Calculated properties

Formula, Space group, Case, expt., Method, Remark, Calculated bandgap energy [eV]
NaLiS2, C2/m, "(010) surface, 4.6 Å film", -, HSE06@PBE, -, 2.97
HfZrTi2O8, C2, -, -, SCAN, -, 2.93
CoAuAs2S2, P21, "(100) surface, 5.9 Å film", -, PBEsol, doubtful: so small a gap may close between the k-points, 0.02
2H-AlP(112̄0) slab, -, d_slab = 7.8 Å, "bulk AlP (cubic, F-43m): band gap = 2.42 eV", PBE, -, 1.94
AuYS₂(112̄0) slab, "P3m1, No. 156", d_slab = 11.0 Å, -, PBEsol0, "doubtful: the cells may differ in a second way, such as a distortion that only some of them made, so their differences needn't come from the stated change", 2.15
SnSi₅C₆(101̄0) slab, "P31m, No. 157", d_slab = 14.3 Å, -, HSE06, -, 2.60
K₄Li₂AsP, "Amm2, No. 38", -, -, HSE06, -, 1.37
YSc₄Al₃N₈, "Pm, No. 6", -, -, HSE06, -, 1.54
rutile GeO2, P42/mnm, -, band gap = 4.6 eV (rutile), PBE0@PBE, -, 4.06
B₂AsSb(112̄0) slab, "R3m, No. 160", d_slab = 3.6 Å, -, PBE, -, 1.06
CoAg, "R3̄m, No. 166", -, -, LDA, -, 0.00
YScInN₃(112̄0) slab, "P3m1, No. 156", d_slab = 10.1 Å, -, PBE, -, 1.00
HfTa3Se7O, Pmm2, -, -, PBEsol, -, 0.00
GaInN2, P3m1, -, "In0.5Ga0.5N (alloy, wurtzite, P63mc): band gap = 1.75 eV (film, 295 K, optical absorption)", HSE06@PBE, -, 1.34
AlBPN, "P3m1, No. 156", -, -, PBEsol, -, 1.26
ilmenite-type ZnSnO₃, "R3̄, No. 148", -, "optical gap = 3.7 eV (at an unstated temperature, by optical absorption)", HSE06, -, 3.28
In₂GaAlN₄(112̄0) slab, "P3m1, No. 156", d_slab = 8.4 Å, -, PBE0@PBE, -, 2.46
SrBi₃(111) slab, "Pm3̄m, No. 221", d_slab = 14.4 Å, "bulk SrBi3 (Pm-3m): band gap = 0 eV (a metal, no gap)", vdW-DF-cx, -, 0.00
Mg₃O₂Se(112̄0) slab, "P3̄m1, No. 164", d_slab = 5.0 Å, -, PBE, -, 0.18
sphalerite ZnTe(110) slab, -, d_slab = 13.1 Å, bulk ZnTe (F-43m): band gap = 2.26 eV, r2SCAN, -, 2.16
rock-salt RbCl, -, -, band gap = 8.2 eV (NaCl type), PBE+D3, -, 4.90
CdHg₂SeTe₂(112̄0) slab, "P3m1, No. 156", d_slab = 4.6 Å, -, r2SCAN+rVV10, -, 1.76
PdPtCd₄Mg₂, "Pmm2, No. 25", -, -, r2SCAN, -, 0.00
Mn2BiAs, P-6m2, "(11-20) surface, 5.7 Å film", -, PBEsol, -, 0.00
diamond cubic Si, Fd-3m, "(110) surface, 9.7 Å film, hydrogen-capped", bulk Si (Fd-3m): band gap = 1.17 eV (indirect), PBEsol, -, 0.96
rutile TiO2, P42/mnm, "(110) surface, 9.6 Å film", "bulk TiO2 (rutile, P42/mnm): band gap = 3.06 eV", PW91, -, 1.45
1T-HfS₂, "P3̄m1, No. 164", "2D slab, 2 monolayers", bulk HfS2 (P-3m1): band gap = 1.96 eV (indirect), HSE06@PBE, -, 2.05
AuGaTe₂(112̄0) slab, "R3m, No. 160", d_slab = 4.5 Å, -, PBE, -, 1.54
InGa4P3As2, Cm, "(010) surface, 4.0 Å film", -, HSE06@PBE, -, 2.39
In₂GaP₂As, "Imm2, No. 44", -, -, HSE06@PBE, -, 1.27
orthorhombic Sr₂Si, "Pnma, No. 62", -, -, PBEsol, -, 0.31
α-SnO, "P4/nmm, No. 129", -, band gap = 0.7 eV, rev-vdW-DF2, -, 0.21